Formula, Symmetry, System, Theory, Remark, Result, experimental value
TlAgZrMg, "F-43m, cubic", -, PBE, -, ΔH_f -0.04 eV per atom, -
Sc3Al2N5, R-3m, -, PBE, -, ΔH_f -1.56 eV per atom, -
Ga3Ta2Hf3, "P6_3/mcm, hexagonal", -, LDA, -, computed band gap E_g 0.00 eV, -
europium sulphide, "Fm-3m, cubic", -, PBEsol+U, -, maximum atom-resolved spin moment 6.816 μB, -
ordered Sn0.3125Ge0.6875, "P3m1, trigonal", 3 GPa, GFN1-xTB (tight binding), -, volume 25.7 A^3/atom, -
C, Fd-3m, -, PBE+D3, -, computed band gap E_g 4.19 eV, band gap 5.47 eV (diamond)
lanthanum aluminium oxide, "R3m, rhombohedral", -, r2SCAN, -, computed band gap E_g 3.92 eV, "LaAlO3 (R-3c): band gap 5.6 eV (single crystal, optical measurement)"
IrPd, "R-3m, rhombohedral", "(0001) biaxial strain, ε = -2.4%", PBEsol, -, length of lattice vector a 2.660 Å; lattice parameter c 27.09 Å; density ρ 17.93 g/cc; nearest-neighbor distance averaged over all atoms 2.660 Å; shortest Pd–X distance (X in the first shell) 2.660 Å; longest Pd bond length in the first coordination shell 2.777 Å, -
B3 aluminum monophosphide, -, "(001) biaxial strain, ε = +1.6%", PBE+D3(BJ), without LO-TO splitting, highest-frequency Γ mode without LO–TO splitting 440 cm⁻¹, "unstrained AlP (zincblende, F-43m): zone-centre TO phonon 54.5 meV"
ordered GeS0.25Se0.5Te0.25, "Pm, monoclinic", -, GLLB-SC, -, m_h* (harmonic average over directions) 0.356 m_0, -
BiSbSeTe2, "R3m, rhombohedral", "(0001) biaxial strain, ε = +1.2%", PBE+D3(BJ), -, volume 31.0 A^3/atom, -
BCT-zinc monoxide, -, -, PBE, -, length of lattice vector a 5.623 Å; lattice parameter c 3.287 Å; density ρ 5.201 g/cc; nearest-neighbor distance averaged over all atoms 1.971 Å, "ZnO (zincite, P63mc): density 5.68 g/cm³ (specific gravity)"
L12 Pd3Fe, Pm-3m, -, revPBE, -, volume 15.1 A^3/atom, -
VYO2Se2, "P-4m2, tetragonal", 1.5 GPa, PBE, -, density of states N(E) averaged over approximately E_F ± 0.2 eV 0.787 states/eV per atom, -
ordered Ba0.5Ca0.5Mg2P2, "P2/m, monoclinic", "(100) in-plane biaxial strain of +3%, no out-of-plane cell relaxation", MACE-MPA-0 (machine-learned potential), -, ΔE vs. the undeformed cell 18.83 meV/atom; mean in-plane stress (negative in compression) 3.992 GPa, -
Sn4S5Se3, -, sheet, MS2, doubtful, CBM depth below vacuum 5.02 eV, -
zinc monosulfide, "P6_222, hexagonal", -, PET-MAD-S 1.6+D3(BJ) (machine-learned potential), -, bulk elastic modulus 91 GPa, "ZnS (zincblende, F-43m): bulk modulus 77.6 GPa"
Cu2IrPt, "R3m, rhombohedral", -, SevenNet-l3i5 (machine-learned potential), -, elastic tensor component C44 50.68 GPa; isotropic Poisson ratio (VRH) 0.355; longitudinal acoustic velocity (polycrystalline average) 4.535 km s⁻¹; polycrystalline transverse sound velocity 2.148 km s⁻¹; Debye characteristic temperature from elastic data 299.6 K, -
lithium strontium orthosilicate, "P3_121, trigonal", -, PBEsol, -, length of lattice vector a 5.012 Å; lattice parameter c 12.42 Å; density ρ 3.569 g/cc; nearest-neighbor distance averaged over all atoms 1.833 Å, "a = 5.023, c = 12.457 Å"
indium monoarsenide, "P6_3/mmc, hexagonal", -, PBEsol, -, density ρ 6.866 g/cc; nearest-neighbor distance averaged over all atoms 2.843 Å; length of lattice vector a 3.963 Å; lattice parameter c 6.748 Å; shortest interatomic distance involving In 2.843 Å, "InAs (sphalerite, F-43m): density 5.66 g/cm³"
beta-AlPt, -, "(001) biaxial strain, ε = -0.75%", PBE, -, density ρ 12.52 g/cc; nearest-neighbor distance averaged over all atoms 2.675 Å; shortest Pt–X distance (X in the first shell) 2.675 Å; longest Pt bond length in the first coordination shell 2.675 Å; lattice strain Δd/d_0 of the (001) planes 1.417 %, unstrained AlPt (P213): density 12.8 g/cm³ (X-ray)
ordered BiSbS1.5Te1.5, "R3m, rhombohedral", "(001) biaxial strain, ε = +1%", r2SCAN+D3(BJ), -, m_e* 0.53 m_0, -
AlGa2Sb3, "P3m1, trigonal", -, PBEsol+D3(BJ), -, volume 27.9 A^3/atom, -
WMoO6, P4mm, -1.5% biaxial strain in the (001) plane, PBE, doubtful, mean in-plane stress (negative in compression) -5.250 GPa, -
hexagonal cadmium(II) telluride, -, "(0001) in-plane biaxial strain of -3%, no out-of-plane cell relaxation", PBE, -, nearest-neighbor distance averaged over all atoms 2.807 Å; shortest Te–X distance (X in the first shell) 2.807 Å; longest Te bond length in the first coordination shell 2.821 Å, -
spinel cadmium aluminum sulfide, -, -, PBEsol, -, m_e* 0.34 m_0, -
GeSb2Se4, -, sheet, rev-vdW-DF2, doubtful, IP 5.04 eV, -
Zr2PbBaO6, "Pmm2, orthorhombic", "(010) biaxial strain, ε = +3%", PBE, -, length of lattice vector a 4.331 Å; b-axis length 8.249 Å; lattice parameter c 4.375 Å; density ρ 6.617 g/cc; nearest-neighbor distance averaged over all atoms 2.183 Å; shortest Ba–X distance (X in the first shell) 2.869 Å, -
ordered BiSbSe1.5Te1.5, "Pm, monoclinic", -, PBE+D3(BJ), -, volume 29.8 A^3/atom, -
C15 Zn2Mg, "Fd-3m, cubic", -, PBE, -, volume 16.7 A^3/atom, Zn2Mg (P63/mmc): volume 16.23 Å³/atom (diffraction)
Bi3SbTe6, "R3m, rhombohedral", -, PBE+D3(BJ), -, ΔH_f -0.20 eV per atom, -
VAg3, Pm-3m, "+1% uniaxial strain along [111], other dimensions held", LDA, -, net magnetization 0.84 μB per atom, -